DFT results

Within DFT-LDA, rhombohedral InSbSe3 in R3m, no. 160 (+1.5% biaxial strain in the (0001) plane) is found to have a volume of 25.1 Å³/atom.
Co3NiCu3Zn in P-6m2 (at 4 GPa) was studied in DFT (PBEsol), where its net magnetic moment equals 0.62 μB/atom.
trigonal ordered InP0.5Sb0.5 in P3m1, no. 156 (+1% uniaxial strain along [0001]) was studied in DFT (PBE), where its volume equals 31.5 Å³/atom.
HfIr3 in Pm-3m was studied in r2SCAN+rVV10, where its density of states within about 0.2 eV of the Fermi level equals 0.631 states/eV per atom, its mean Fermi velocity equals 5.180 10⁵ m/s, its shear modulus (Hill average) equals 174.2 GPa, its Young's modulus (Hill average) equals 440.4 GPa, its elastic constant C11 equals 465.5 GPa and its elastic constant C12 equals 234.2 GPa.
rock-salt titanium nitride in Fm-3m, no. 225 was studied in DFT (PBE), where its bulk modulus equals 278 GPa. When it is measured, the bulk modulus is 292 GPa.
Within mBJ, SnSi3 in P-3m1 (-0.5% biaxial strain in the (10-10) plane) is found to have a calculated band gap of 0.48 eV.
Within MACE-MPA-0 (machine-learned potential), rock-salt nickel oxide (-0.8% biaxial strain in the (110) plane) (remark: not the ground state) is found to have an energy relative to the unstrained cell of 1.494 meV/atom and a mean in-plane stress, positive in tension of -3.131 GPa.
Within r2SCAN meta-GGA, trigonal Zn2Hg3CdTe6 in P3m1, no. 156 (remark: doubtful: the gap is so narrow that the bands may be inverted) is found to have a mean electron effective mass of 0.03 m_e.
rhombohedral TaLi2SbO6 in R3, no. 146 (+4.5% shear strain between [0001] and [11-20]) was studied in DFT (PBEsol) (remark: without LO-TO splitting), where its highest zone-center phonon frequency equals 850 cm-1.
Within DFT-LDA, rhombohedral NiCoHf2Si2 in R3m, no. 160 (remark: doubtful: it includes the strain energy of another functional's geometry) is found to have a formation energy of -0.77 eV/atom.
Within DFT (PBE), trigonal Au2Ge2S5 in P-3m1, no. 164 is found to have a density of 6.879 g/cm³, a mean distance to the nearest neighbour of 2.596 Å, a lattice constant a of 3.778 Å, a lattice constant c of 13.66 Å and a mean distance from the S site to its 6 nearest neighbours of 2.676 Å.
Within r2SCAN+D4+SOC, tetragonal BiRb6As in P4/mmm, no. 123 (at 1.5 GPa) (remark: doubtful) is found to have a hole mass (harmonic mean over directions) of 0.462 m_e.
Within DFT (PBE), hexagonal NiZr2As2 in P6_3/mmc, no. 194 is found to have a calculated gap between filled and empty bands at the mesh's k-points, which can be wider than the band gap (0 if under 0.1 eV) of 0.00 eV.
Within rev-vdW-DF2, trigonal TiNbSSe3 in P3m1, no. 156 (at 3 GPa) is found to have a lattice constant a of 3.413 Å, a lattice constant c of 11.66 Å, a density of 5.781 g/cm³, a mean distance to the nearest neighbour of 2.520 Å and a mean distance from the Nb site to its 6 nearest neighbours of 2.593 Å.
Within r2SCAN+rVV10, V2WHf2C5 in R-3m (remark: doubtful: it includes the strain energy of another functional's geometry) is found to have a formation energy of -0.65 eV/atom.
monoclinic hafnium oxide in P2_1/c, no. 14 (+3% biaxial strain in the (100) plane) was studied in DFT (PBE), where its volume equals 12.3 Å³/atom. Experiment gives unstrained HfO2 (P21/c) a volume of 11.53 Å³/atom (diffraction).
Within DFT (PBE), benitoite-type barium zirconium silicate is found to have a volume of 14.7 Å³/atom.
monoclinic Ge2FeVO6 in C2/c, no. 15 was studied in PBE+U, where its formation energy equals -2.04 eV/atom.
Within DFT (PBEsol), trigonal WSiC2 in P3m1, no. 156 is found to have a density of states within about 0.2 eV of the Fermi level of 0.272 states/eV per atom and a mean Fermi velocity of 4.545 10⁵ m/s.
Within GW (G₀W₀@PBEsol), GeBiSb3Te7 in P3m1 (+3% biaxial strain in the (0001) plane) (remark: doubtful: the step to a band edge, which was taken from another method's bands, may not hold here) is found to have a calculated band gap of 0.21 eV.
Within PET-OMat-S (machine-learned potential), trigonal Hg3S2Se in P3m1, no. 156 is found to have a formation energy of -0.14 eV/atom.
Within DFT (PBE), CsCl-type MoTa is found to have a density of states within about 0.2 eV of the Fermi level of 0.588 states/eV per atom.
Within DFT (PBEsol), ScGa2AlO6 in Cm is found to have a volume of 10.8 Å³/atom.
Within PET-OMat-S (machine-learned potential), trigonal ZnCoO2 in P3m1, no. 156 (+0.75% biaxial strain in the (0001) plane) (remark: not the ground state) is found to have a volume of 12.5 Å³/atom.